DFT results

Measurements on Ag1 Cu1 O2 (P21/c) find a volume of 11.88 Å³/atom (diffraction). We ran PBEsol on monoclinic Ag1 Cu1 O2 in P2_1/c, #14 and found that its volume per atom is 11 Å³ per atom.